Calculated properties

SrNbRu2Si2 [P4mm, No. 99] was studied in MACE-MPA-0 (machine-learned potential) (remark: without LO-TO splitting), where its highest zone-center phonon frequency equals 325 cm-1.

Within PET-OMAD-S (machine-learned potential), InGa4ScN6 [Cm] is found to have a bulk modulus of 162 GPa.

ordered Sn0.1Si0.4Ge0.5 [R3m, No. 160] (-0.5% biaxial strain in the (10-10) plane) was studied in AM05, where its density of states within about 0.2 eV of the Fermi level equals 0.049 states/eV per atom.

Ta2Nb3As5 [C2/m] was studied in DFT-r2SCAN, where its density of states within about 0.2 eV of the Fermi level equals 0.550 states/eV per atom.

Y2CoGa8 [P4/mmm, No. 123] (+2.4% biaxial strain in the (110) plane) was studied in DFT (LDA), where its lattice constant a equals 4.147 Å, its lattice constant c equals 11.12 Å, its density equals 6.904 g/cm³, its mean distance to the nearest neighbour equals 2.677 Å, its shortest distance from Co to its first shell of neighbours equals 2.435 Å and its longest distance from Co to its first shell of neighbours equals 2.435 Å. When unstrained Y2CoGa8 (Ho2CoGa8 type, P4/mmm) is measured, a = 4.226, c = 11.04 Å.

K2HCl [P4/mbm, No. 127] was studied in DFT-PBE, where its calculated smallest direct gap equals 3.834 eV.

LaLuAl2O6 [R32, No. 155] was studied in PET-OMat-S (machine-learned potential), where its volume equals 10.7 Å³/atom.

Pt2HfSi [P21/m] was studied in PET-OMat-S (machine-learned potential) (remark: doubtful: it relaxed to a cell whose proportions differ from the given one's by over 8%), where its shear modulus (Hill average) equals 23.64 GPa and its Young's modulus (Hill average) equals 67.25 GPa.

Ag9InAuBi [P3m1] was studied in DFT-r2SCAN (remark: doubtful), where its density of states within about 0.4 eV of the Fermi level equals 0.255 states/eV per atom.

Within DFT-PBE, YCo12B6 [R-3m, No. 166] is found to have a formation energy of -0.35 eV/atom.

Within DFT (LDA), WS3 [P4/ncc] (remark: doubtful: it includes the strain energy of another functional's geometry) is found to have a formation energy of -0.46 eV/atom.

ScGa3O6 [Cm, No. 8] (+2% biaxial strain in the (001) plane) was studied in GFN1-xTB (tight binding), where its volume equals 11.1 Å³/atom.

Within GFN1-xTB (tight binding), a freestanding sheet of CuCl is found to have a lowest optical phonon at the zone centre (negative if imaginary) of 24.77 cm⁻¹.

Within DFT-PBEsol, Ga7BN8 [Pm] (remark: without LO-TO splitting) is found to have a highest zone-center phonon frequency of 785 cm-1.

BaTa3O6 [R3m, No. 160] was studied in DFT-PBEsol, where its volume equals 12.2 Å³/atom.

Cu5AuSn2 [Amm2, No. 38] was studied in SevenNet-0 (machine-learned potential), where its volume equals 15.4 Å³/atom.

Within DFT-PBEsol, rock-salt HfN is found to have an elastic constant C44 of 123.2 GPa, a Poisson's ratio (Hill average) of 0.257, a longitudinal speed of sound in a polycrystal of 6.073 km/s, a transverse speed of sound in a polycrystal of 3.473 km/s and an elastic Debye temperature of 511.7 K. Measurements on HfN (Fm-3m) find a C44 of 150 GPa (295 K, neutron scattering), a Poisson's ratio of 0.25 (cubic) and a Debye temperature of 421 K (B1, calorimetric, computed per mole of metal atoms only, low-temperature specific heat).

Within DFT-r2SCAN, GeSc2Se2Te2 [Imm2, No. 44] is found to have a volume of 26.6 Å³/atom.

Within DFT-PBE, stannite-type Cu2MnSnS4 (-0.75% uniaxial strain along [100]) is found to have a volume of 20.7 Å³/atom.

alpha-quartz GeO2 [P3_121, No. 152] was studied in SevenNet-l3i5 (machine-learned potential), where its energy relative to the P41212 structure equals -0.61 meV/atom.

Within PET-MAD-S 1.6 (machine-learned potential), a freestanding sheet of As2S3 (-2% uniaxial strain in its plane, at right angles to a shortest lattice vector) (remark: doubtful: it relaxed to a cell whose proportions differ from the given one's by over 8%) is found to have a lowest optical phonon at the zone centre (negative if imaginary) of 30.56 cm⁻¹.

In2Ga2NAs3 [R3m, No. 160] was studied in DFT-PBE, where its volume equals 23.1 Å³/atom.

Within DFT-PBE, Y2Ni12As7 [P-6, No. 174] (+1% biaxial strain in the (0001) plane) is found to have a volume of 14.1 Å³/atom.

In6N5P [P3m1, No. 156] was studied in DFT (LDA), where its density of states within about 0.4 eV of the Fermi level equals 0.068 states/eV per atom.